With PBE, we obtain for ordered NiGe0.25Si0.75 (space group Pm) a V/N of 12.6 Å³/atom.

With EAM (force field), we obtain for Ti2TaCu3 (space group P3m1) a V/N of 15.1 Å³/atom.

Calculations on HfSn3Te8 (space group R-3m) with MACE-MPA-0 (machine-learned potential) yield a V/N of 34.8 Å³/atom.

With r²SCAN+rVV10, we obtain for NbWSe3Te (space group P3m1) (+1.5% equibiaxial strain in (0001)) a V/N of 23.2 Å³/atom.

Calculations on VMoCo2Si2 (space group Pmn21) with PET-MAD-S 1.6 (machine-learned potential) yield a V/N of 12.0 Å³/atom.

With PBE+D3(BJ), we obtain for ScB5P6 (space group Amm2) a V/N of 15.5 Å³/atom.

With PET-MAD-S 1.6+D3(BJ) (machine-learned potential), we obtain for ordered GaP0.75As0.25 (space group Pm) a V/N of 20.5 Å³/atom.

Calculations on high quartz (SiO2) with MACE-MPA-0 (machine-learned potential) yield a V/N of 14.0 Å³/atom. In the lab, it shows a volume of 13.23 Å³/atom (diffraction).

Calculations on cubic SrTiO3 with PBEsol yield a V/N of 11.8 Å³/atom. Measurements on it find a volume of 11.91 Å³/atom (diffraction).

With PBEsol, we obtain for B3 AlAs a V/N of 23.4 Å³/atom. Experimentally, it has a volume of 22.67 Å³/atom (diffraction).

With r2SCAN, we obtain for Nb3S4 (space group P63/m) a V/N of 19.5 Å³/atom.

With PET-OMAD-S (machine-learned potential), we obtain for Li2La2Ti3O10 (space group I4/mmm) (under 12 GPa pressure) a V/N of 10.4 Å³/atom.

Calculations on ordered Mg0.5Zn0.5O (space group P4/mmm) (-1.5% equibiaxial strain in (001)) with vdW-DF-cx yield a V/N of 9.6 Å³/atom.

With PET-OMat-S (machine-learned potential), we obtain for LuAu2B2C (space group I4/mmm) a V/N of 13.7 Å³/atom.

Calculations on ordered Rb0.5K0.5H2N (space group Pm) (+1.5% uniaxial strain parallel to [100]) with LDA yield a V/N of 12.7 Å³/atom.

With LDA, we obtain for rutile SnO2 (space group P42/mnm) (-0.8% equibiaxial strain in (001)) a V/N of 11.6 Å³/atom. In experiments on unstrained SnO2 (P42/mnm), the volume is 11.92 Å³/atom (diffraction).